Computed values

Al2CoTeO8 in Cmmm, orthorhombic
functional: DFT-PBEsol
theoretical band gap: 0.00 eV

In3Rh2Fe in P4/mmm, tetragonal
functional: DFT-HSE06
remark: not the ground state
theoretical band gap: 0.00 eV

ScCsTe2 in P6_3/mmc, hexagonal
functional: GW (G0W0 from HSE06)
theoretical band gap: 2.05 eV

Ga2Sc3Na3N6 in P-6, hexagonal, biaxial ε∥ = -0.8%, (0001) plane
functional: DFT-HSE06
theoretical band gap: 0.75 eV

Cu3Zn4 in I4/mmm, tetragonal, [110] axis strained by +3%, remaining dimensions unchanged
functional: DFT-HSE06
theoretical band gap: 0.00 eV

iron digermanide in P4_2/mnm, tetragonal
functional: HISS
theoretical band gap: 0.75 eV
experiment: FeGe2 (I4/mcm): band gap 0 eV (metallic, no gap)

MoZnN2 in P-6m2, hexagonal
functional: SCAN+rVV10
theoretical band gap: 0.00 eV

Al5Ga2P4As3 in R3m, rhombohedral, biaxial ε∥ = +1.5%, (10-10) plane
functional: DFT-r2SCAN
theoretical band gap: 1.37 eV

Ru8Nb in I4/mmm, tetragonal
functional: PBEsol+DMFT
theoretical band gap: 0.00 eV

Ru3Mo2 in P3m1, trigonal, 8 GPa
functional: DFT-r2SCAN
theoretical band gap: 0.00 eV

CaMg5As4 in P-3m1
functional: DFT-PBEsol
theoretical band gap: 0.93 eV

hexagonal WC in P-6m2, -1.5% uniaxial strain along [11-20]
functional: HSE12s
theoretical band gap: 0.00 eV
experiment: unstrained WC (P-6m2): band gap 0 eV (a metal, no gap)

MoTa2Se4Te2 in P3m1, trigonal
functional: MVS
theoretical band gap: 0.00 eV

NiAlAsSe in R3m
functional: PBEsol+DMFT
theoretical band gap: 0.00 eV

NiFeCu2Zr8 in P422, tetragonal, sheared by +5.4% between the [001] and [110] axes
functional: BEEF-vdW
theoretical band gap: 0.00 eV

Li8ZrSnO8 in Amm2
functional: GW (G0W0 from r²SCAN)
theoretical band gap: 5.83 eV

Hf2Si in I4/mcm
functional: WC
theoretical band gap: 0.00 eV

CF2OS in P2_1/c, monoclinic
functional: r²SCANh
theoretical band gap: 4.69 eV

FeCo3Pt in P21/m, at 12 GPa
functional: DFT-HSE06
theoretical band gap: 0.00 eV

BiScO3 in P-3m1, trigonal
functional: DFT-HSE06
theoretical band gap: 2.79 eV

ordered Zr1.5Ti1.5Ga in P-6m2, hexagonal, in the Zr3Ti3Sn2 lattice
functional: DFT-r2SCAN
theoretical band gap: 0.00 eV

GaFeO4 in I4_1md, tetragonal, biaxial ε∥ = +1.6%, (001) plane
functional: DFT-r2SCAN
remark: doubtful: the gap is so narrow that the bands may be crossed or inverted
theoretical band gap: 0.05 eV

Sc4C3 in I-43d, -1.6% biaxial strain in the (110) plane
functional: DFT-PBEsol
remark: doubtful: the gap is so narrow that the bands may be crossed or inverted
theoretical band gap: 0.08 eV

InCuAg2S4 in Ama2, orthorhombic
functional: N12
theoretical band gap: 0.00 eV

KV2S2O in P4/mmm, +0.8% biaxial strain in the (001) plane
functional: DFT-HSE06
theoretical band gap: 0.00 eV

Mo8W2Nb in C2/m, monoclinic, biaxial ε∥ = -1.6%, (010) plane
functional: DFT-HSE06
theoretical band gap: 0.00 eV

Hg2Sn4S3Te3 in Pm, monoclinic, 1 GPa
functional: DFT-HSE06
theoretical band gap: 0.83 eV

Sc2Sb2Se3Te3 in Pm, monoclinic
functional: HSE06+D3
theoretical band gap: 0.68 eV

ZnAu3 in Immm, orthorhombic
functional: DFT-PBEsol
theoretical band gap: 0.00 eV

Ni2Pt3Fe2 in Cm, monoclinic, biaxial ε∥ = -2%, (010) plane
functional: DFT-r2SCAN
theoretical band gap: 0.00 eV

Hg2MgTe3 in P-3m1, trigonal, in the CdHg2Te3 lattice
functional: DFT-HSE06
theoretical band gap: 0.00 eV

In3Al5PAs7 in Pm
functional: DFT-HSE06
theoretical band gap: 1.92 eV